First-principles data

crystal  space group  functional  remark  result  experiment
MnInSn  No. 129  r2SCAN  -  largest atomic moment 3.89 μB; magnetisation 0.00 T; size of the spin polarisation at Fermi level 0.0 %; lead of parallel spins over the best other order -18 meV per magnetic atom  -
ZnVF4  Cmmm  r2SCAN+U  -  largest atomic moment 2.28 μB; magnetisation 0.00 T; lead of parallel spins over the best other order -15 meV per magnetic atom  -
NiTeO4  No. 18  r2SCAN+U  -  largest atomic moment 1.69 μB; magnetisation 0.00 T; lead of parallel spins over the best other order -6.6 meV per magnetic atom  -
CoNi2Al4  No. 123  r2SCAN  -  largest atomic moment 0.94 μB; magnetisation 0.13 T; size of the spin polarisation at Fermi level 14 %; lead of parallel spins over the best other order 5.2 meV per magnetic atom  -
CsV2F6  No. 74  r2SCAN+U  -  largest atomic moment 2.02 μB; magnetisation 0.40 T; size of the spin polarisation at Fermi level 100 %; lead of parallel spins over the best other order 15.1 meV per magnetic atom  -
Ba3Sr2Fe3O12  P1  r2SCAN+U  -  largest atomic moment 2.54 μB; magnetisation 0.00 T; lead of parallel spins over the best other order -7 meV per magnetic atom  -
Rb2KFeF6  Fm-3m  PBE  -  largest atomic moment 3.93 μB; magnetisation 0.00 T; lead of parallel spins over the best other order -1 meV per magnetic atom  -
Li2CrN2  No. 137  r2SCAN  the magnetic order is undecided  largest atomic moment 1.73 μB; magnetisation 0.50 T; size of the spin polarisation at Fermi level 100 %; lead of parallel spins over the best other order 1 meV per magnetic atom  -
Mn3Cu3As2P  No. 189  r2SCAN  -  largest atomic moment 4.04 μB; magnetisation 0.44 T; size of the spin polarisation at Fermi level 27 %; lead of parallel spins over the best other order -233 meV per magnetic atom  -
FeO2  No. 162  r2SCAN+U  -  largest atomic moment 3.70 μB; magnetisation 0.00 T; size of the spin polarisation at Fermi level 0.0 %  -
Eu3SbBr3  No. 221  r2SCAN  -  largest atomic moment 6.90 μB; magnetisation 0.97 T; size of the spin polarisation at Fermi level 100 %; lead of parallel spins over the best other order 6 meV per magnetic atom  -
Li3Ni2RuO6  No. 5  PBE0  -  largest atomic moment 1.70 μB; magnetisation 0.00 T; lead of parallel spins over the best other order -32 meV per magnetic atom  -
Sr2MnGaO6  No. 225  r2SCAN  -  largest atomic moment 2.38 μB; magnetisation 0.40 T; size of the spin polarisation at Fermi level 18 %; lead of parallel spins over the best other order 38 meV per magnetic atom  -
CoF3  No. 72  r2SCANh  -  largest atomic moment 3.11 μB; magnetisation 0.00 T; lead of parallel spins over the best other order -189 meV per magnetic atom  CoF3 (rhombohedral VF3 type, R-3c): ordered moment = 4.4 μB (for Co, neutron diffraction)
Mn2TlP2  No. 139  r2SCAN  -  largest atomic moment 3.45 μB; magnetisation 0.00 T; size of the spin polarisation at Fermi level 0.0 %; lead of parallel spins over the best other order -223 meV per magnetic atom  -
Ni2HfTe3  P21/m  r2SCAN+rVV10  the magnetic order is undecided  largest atomic moment 0.40 μB; magnetisation 0.07 T; size of the spin polarisation at Fermi level 45 %; lead of parallel spins over the best other order 0.0 meV per magnetic atom  -
TiFeCoSi  No. 216  r2SCAN  -  largest atomic moment 1.18 μB; magnetisation 0.00 T; size of the spin polarisation at Fermi level 0.0 %; lead of parallel spins over the best other order -32 meV per magnetic atom  saturation moment per atom = 0.3108 μB (magnetometry)
Ca3PrPd2Hg2  No. 123  r2SCAN  4f moments left out; the magnetic order is undecided  largest atomic moment 0.20 μB; magnetisation 0.03 T; size of the spin polarisation at Fermi level 6 %; lead of parallel spins over the best other order 2 meV per magnetic atom  -
GdTi6Sn4  R-3m  r2SCAN  -  largest atomic moment 7.15 μB; magnetisation 0.03 T; size of the spin polarisation at Fermi level 39 %; lead of parallel spins over the best other order -13 meV per magnetic atom  -
Rb2Ni2Br3Cl3  No. 194  r2SCAN+rVV10  -  largest atomic moment 1.50 μB; magnetisation 0.00 T; lead of parallel spins over the best other order -138 meV per magnetic atom  -
RbYMnTe3  No. 63  r2SCAN+rVV10  -  largest atomic moment 4.26 μB; magnetisation 0.00 T; lead of parallel spins over the best other order -61 meV per magnetic atom  -
Mn3V2WO9  P63cm  r2SCAN  the magnetic order is undecided  largest atomic moment 4.01 μB; magnetisation 0.00 T  -
ThUCu2Ga6  P4mm  PBE  -  largest atomic moment 2.39 μB; magnetisation 0.18 T; size of the spin polarisation at Fermi level 61 %; lead of parallel spins over the best other order 4 meV per magnetic atom  -
FeNi3  No. 194  PBE  -  largest atomic moment 2.87 μB; magnetisation 1.25 T; size of the spin polarisation at Fermi level 64 %; lead of parallel spins over the best other order 56 meV per magnetic atom  FeNi3 (Pm-3m): ordered moment = 2.75 μB (for Fe, neutron diffraction); FeNi3 (Pm-3m): saturation magnetisation = 1.265 T (300 K)
CsMnFeS3  C2221  HSE06  -  largest atomic moment 4.02 μB; magnetisation 0.00 T  -
MnRu2  Pnma  r2SCAN  -  largest atomic moment 3.31 μB; magnetisation 0.00 T; size of the spin polarisation at Fermi level 0.0 %; lead of parallel spins over the best other order -143 meV per magnetic atom  -
Ag2MnSnSe4  No. 31  r2SCAN+rVV10  -  largest atomic moment 4.25 μB; magnetisation 0.00 T; lead of parallel spins over the best other order -6 meV per magnetic atom  -
BaFe3Hf4O12  No. 204  r2SCAN+U  -  largest atomic moment 3.45 μB; magnetisation 0.00 T; lead of parallel spins over the best other order -2 meV per magnetic atom  -
CuSnF6  No. 2  r2SCAN  the magnetic order is undecided  largest atomic moment 0.80 μB; magnetisation 0.11 T  -
Cs2CuCoS2Cl  No. 66  r2SCAN  -  largest atomic moment 2.14 μB; magnetisation 0.00 T; lead of parallel spins over the best other order -188 meV per magnetic atom  -
ZnFeInO4  R3m  r2SCAN+U  -  largest atomic moment 3.82 μB; magnetisation 0.00 T; lead of parallel spins over the best other order -196 meV per magnetic atom  -
Li3MoO4(O2)  No. 36  r2SCAN  -  largest atomic moment 0.36 μB; magnetisation 0.00 T; lead of parallel spins over the best other order -1 meV per magnetic atom  -